Computed values

[DFT-LDA] MgCd3TeS2Se (space group Pm): mean atomic volume = 26.7 A^3/atom
[r2SCAN meta-GGA] triclinic GeMg2PSb3Si (space group #1): mean atomic volume = 28.1 A^3/atom
[PET-OMAD-S (machine-learned potential)] cubic CdInRh2 (space group #225): mean atomic volume = 16.0 A^3/atom
[r2SCAN meta-GGA] tetragonal Pt2ReTi3 (space group #123): mean atomic volume = 15.4 A^3/atom
[r2SCAN meta-GGA] AgAlO2 (space group Pna21), -1.2% biaxial strain in the (001) plane: mean atomic volume = 12.6 A^3/atom [experimental value: unstrained AgAlO2 (Pna21): volume = 12.73 Å³/atom (diffraction)]
[LAK] orthorhombic ordered Sc0.25Al0.75N (space group #38), at 8 GPa: mean atomic volume = 11.1 A^3/atom
[vdW-DF] LuFBr2 (space group Immm): mean atomic volume = 29.9 A^3/atom
[r2SCAN meta-GGA] orthorhombic O6V2Zn (space group #38), at 8 GPa: mean atomic volume = 13.4 A^3/atom [experimental value: O6V2Zn (C2) at ambient pressure: volume = 11.07 Å³/atom (diffraction)]
[PET-OMat-S (machine-learned potential)] Ni4Mg3In5 (space group P-43m): mean atomic volume = 19.6 A^3/atom
[DFT-LDA] wurtzite BP: mean atomic volume = 11.3 A^3/atom [experimental value: BP (F-43m): volume = 11.77 Å³/atom (diffraction)]
[r2SCAN meta-GGA] orthorhombic Cu2GeHgS2Te2 (space group #42): mean atomic volume = 24.2 A^3/atom
[GGA-PBEsol] CsKH2S2 (space group Pm): mean atomic volume = 26.5 A^3/atom
[vdW-DF-cx] orthorhombic S4VW (space group #38): mean atomic volume = 17.4 A^3/atom
[rev-vdW-DF2] trigonal AlPbTe3 (space group #162): mean atomic volume = 32.8 A^3/atom
[r2SCAN+rVV10] cubic Ba4O12PbZr3 (space group #229), +0.8% uniaxial strain along [111]: mean atomic volume = 15.0 A^3/atom
[HSE06 hybrid DFT] LaAuO2 (space group R-3m): mean atomic volume = 19.3 A^3/atom